ruthenium aluminide (space group P4/mmm), Ga on the Al site, 25% Ga doping, +3% biaxial strain in the (001) plane | DFT (LDA) | density of states within about 0.4 eV of the Fermi level: 0.763 states/eV per atom
RuNi3Si8 (space group Cmmm) | DFT-PBE | density of states within about 0.4 eV of the Fermi level: 0.252 states/eV per atom
TiTaNbN3 (space group Pmm2), neutral Ta on the Ti site, 24-atom supercell | DFT (LDA) | density of states within about 0.4 eV of the Fermi level: 0.363 states/eV per atom
Ni2TlS2 (space group I4/mmm), neutral Tl-on-Ni antisite, 25-atom cell | DFT (LDA) | density of states within about 0.4 eV of the Fermi level: 0.802 states/eV per atom
stage-1 LiC6, B on the C site, 2.78% B-doped | DFT-r2SCAN | density of states within about 0.4 eV of the Fermi level: 0.153 states/eV per atom
CsMn2P2 (space group I4/mmm) | DFT-r2SCAN (remark: doubtful: the run may have ended in a false, metastable or unconverged electronic or spin state) | density of states within about 0.4 eV of the Fermi level: 0.556 states/eV per atom | spin polarisation near the Fermi level: -39.53 % | largest spin moment on one atom: 2.031 μB; vs experiment: ordered moment 2.94 μB (for Mn, at 3.5 K, by neutron diffraction, on a powder)
RhCu (space group P-6m2) | revPBE | density of states within about 0.4 eV of the Fermi level: 1.230 states/eV per atom | spin polarisation near the Fermi level: -12.94 % | largest spin moment on one atom: 0.269 μB
TiTaSi4 (space group Amm2) | r2SCAN+D3(BJ) | density of states within about 0.4 eV of the Fermi level: 0.369 states/eV per atom
SnGe2Si2 (space group R3m), Ga substituting for Ge (next to 4 Ge), 8.33% Ga | PBE+D3(BJ) | density of states within about 0.4 eV of the Fermi level: 0.098 states/eV per atom
Si6Ge5Sn (space group P3m1), B on the Si site (site 3 of 6), 1 out of 18 | DFT-PBE | density of states within about 0.4 eV of the Fermi level: 0.075 states/eV per atom
PdCoO2 delafossite | LAK | density of states within about 0.4 eV of the Fermi level: 0.179 states/eV per atom
Ba2SiGe3 (space group C2221) | DFT-PBEsol | density of states within about 0.4 eV of the Fermi level: 0.357 states/eV per atom | energy of mixing from BaGe2 and BaSi2 in the I41/amd structure: 1.537 meV/atom
Hf4AgZnAlGa5 (space group P-1) | DFT-PBE | density of states within about 0.4 eV of the Fermi level: 0.516 states/eV per atom | energy of mixing from Hf4AgZnAl6 and Hf4AgZnGa6 in the C2/m structure: -3.792 meV/atom
tetragonal WSi2 (space group I4/mmm), neutral B interstitial, 27-atom cell | DFT-PBEsol | density of states within about 0.4 eV of the Fermi level: 0.225 states/eV per atom
BaCd (space group Pm-3m) | PBE+D3 | density of states within about 0.4 eV of the Fermi level: 0.799 states/eV per atom | highest zone-centre vibration of the computed cell: 81.35 cm⁻¹
HfNbCN (space group R3m) | AM05 | density of states within about 0.4 eV of the Fermi level: 0.319 states/eV per atom
NbSSe (space group Pm), neutral Nb vacancy (next to 4 S and 2 Se), 36-atom supercell | GFN1-xTB (tight binding) | density of states within about 0.4 eV of the Fermi level: 0.907 states/eV per atom
MoReS3Te (space group P3m1), Se on the Te site, 1 out of 4 | revTPSS | density of states within about 0.4 eV of the Fermi level: 0.245 states/eV per atom
Pt2ZnCoO4 (space group P2/m), N on the O site (next to 1 Co, 1 Pt and 2 Zn), 1 out of 16 | WC (remark: doubtful) | density of states within about 0.4 eV of the Fermi level: 0.499 states/eV per atom
Li2Sr (space group Fd-3m), La substituting for Sr, 1 in 16 | DFT-r2SCAN | density of states within about 0.4 eV of the Fermi level: 0.758 states/eV per atom
AuCu3Sn4 (space group C2) | PBE+D3(BJ) | density of states within about 0.4 eV of the Fermi level: 0.321 states/eV per atom
Co2Ag (space group P-3m1) | RPBE | density of states within about 0.4 eV of the Fermi level: 0.889 states/eV per atom | spin polarisation near the Fermi level: -65.23 % | largest spin moment on one atom: 1.821 μB
RuCu2Al6 (space group Cmmm), Pb substituting for Al (next to 2 Cu and 2 Ru), 4.17% Pb | DFT-PBEsol | density of states within about 0.4 eV of the Fermi level: 0.433 states/eV per atom
yttrium monochloride, S on the Cl site in a sheet, 25% S-doped | rSCAN | density of states within about 0.4 eV of the Fermi level: 0.818 states/eV per atom